{"compound": "NaLiTa₂O₆", "space_group": "Amm2", "method": "DFT-PBE", "energy of formation [eV/atom]": -2.64}
{"compound": "Fe₄N", "space_group": "Pm3̄m", "method": "DFT-PBE", "remark": "doubtful: it includes the strain energy of another functional's geometry", "energy of formation [eV/atom]": -0.07, "experimental value": "formation enthalpy = -12 kJ/mol (powder, 298 K, oxide-melt solution calorimetry)"}